First-principles data

[PBEsol] Rh5CuGa4 in P4/mmm, on the lattice of Co5CuGa4: ⟨dNN⟩ = 2.440 Å, mean first-shell distance at the Rh site = 2.550 Å
[r2SCAN] Pt2Cu3Ga2 in R3m, +3% uniaxial strain along [0001]: volume = 14.0 A^3/atom
[HSE06] PbBaTe2 in P4/mmm, No. 123: volume = 39.3 A^3/atom
[r2SCAN] SiTe2 in I4/mcm, at 1.5 GPa: DOS within ~0.2 eV of EF = 0.291 states/eV per atom
[PBEsol] Y2SbTe in Imma, No. 74: formation enthalpy = -1.33 eV atom⁻¹
[WC] Tl2MnF4 in I4/mmm: volume = 16.9 A^3/atom
[MS2] LiO in Fm-3m, No. 225: formation enthalpy = -0.83 eV atom⁻¹ [measured: Li2O2 (P63/mmc): formation enthalpy -151.7 kcal/mol (298 K)]
[r2SCAN] W2Zr2N3 in C2/m, No. 12, uniaxially strained by +0.8% along [100]: largest W–ligand distance in the first coordination shell = 2.159 Å, average transverse strain = -0.236 %
[MS1] MnCd3S3Se in Amm2, No. 38: largest local magnetic moment (spin contribution) = 4.420 Bohr magnetons
[r2SCAN] RuW3Ta4 in C2/m, No. 12: formation enthalpy = -0.23 eV atom⁻¹
[HSE06] W4MgCaO10 in Amm2, No. 38: volume = 12.4 A^3/atom
[mBEEF] full-Heusler Co2FeGe, -1% (001) biaxial strain: magnetization M = 1.50 μB/atom [measured: unstrained Co2FeGe (full-Heusler, Fm-3m): saturation moment per atom 1.385 μB]